DFT results

In experiments on Sr2In2O5 (Ima2), the volume is 15.46 Å³/atom (diffraction). DFT-PBEsol predicts that Sr2In2O5 [I-42m, no. 121] has an atomic volume of 15.9 Å³/atom.

DFT-PBEsol gives W2Co3Al [Cmmm, no. 65] ((001) biaxial strain, ε = -2.4%) (remark: without LO-TO splitting) a maximum zone-center phonon frequency (no LO-TO splitting) of 454 cm⁻¹.